Calculated properties

| Compound | Space group | Case | Functional | Result | measured |
|---|---|---|---|---|---|
| FeCoW2O8 | P2 | +1% biaxial strain in the (001) plane | PBE | net spin moment 0.6 Bohr magnetons per atom | - |
| ScIn4AlN6 | Cm | +2% uniaxial strain along [100] | PBE | volume 15 Å³ per atom | - |
| NbCrN2 | P3m1 | - | PBEsol | DOS within ~0.2 eV of EF 0.530 states/eV per atom; average vF 3.365 10⁵ m/s; spin polarization near the Fermi level -9.18 %; maximum site-projected spin moment 1.710 μ_B | - |
| MnFeCo3Pd3 | P4mm | +0.8% biaxial strain in the (001) plane | MACE-MPA-0 (machine-learned potential) | E_strain 0.733 meV per atom; direction-averaged in-plane stress σip (positive for tension) 1.085 GPa | - |
| Re3Co5 | Pmm2 | - | MACE-MPA-0 (machine-learned potential) | volume 12 Å³ per atom | - |
| GaYP2 | P3m1 | - | PET-MAD-S 1.6+D3(BJ) (machine-learned potential) | C11 81.72 GPa; C12 41.13 GPa; C13 48.66 GPa; C33 124.7 GPa; C44 -32.13 GPa | - |
| ordered In0.25Al0.75P0.5As0.5 | Pmm2 | at 1 GPa | PBE | volume 23 Å³ per atom | - |
| GaSBr | - | two-dimensional (2D) nanosheet | HSE06 | E_vac − E_VBM 6.9 eV | - |
| In2GaN3 | P3m1 | - | PET-OMat-S+D3(BJ) (machine-learned potential) | volume 14 Å³ per atom | - |
| PrMnCo | Ima2 | -2.4% biaxial strain in the (001) plane | PBE | volume 16 Å³ per atom | - |
| ordered CdS0.75Se0.25 | Cm | at 4 GPa | PBE+D3(BJ) | calculated band-gap energy 1.1 eV | - |
| CaH2 | P42/mnm | - | PBE+D3(BJ) | calculated Eg^dir 2.928 eV | - |
| monoclinic NbTe2 | C2/m | - | optB88-vdW | DOS within ~0.2 eV of EF 0.457 states/eV per atom | - |
| CuBiTeCl2 | Cmcm | - | rev-vdW-DF2 | formation energy from the elements -0.6 eV per atom | - |
| hexagonal WC | P-6m2 | - | WC | volume 10 Å³ per atom | volume = 10.38 Å³/atom (300 K, diffraction) |
| CdI2-type MgI2 | P-3m1 | +1.6% biaxial strain in the (0001) plane, other dimensions held | r2SCAN+D3(BJ) | average distance from each atom to its closest neighbor 2.941 Å; smallest first-neighbour distance of magnesium 2.941 Å; longest center-to-vertex distance in the Mg coordination polyhedron 2.941 Å | - |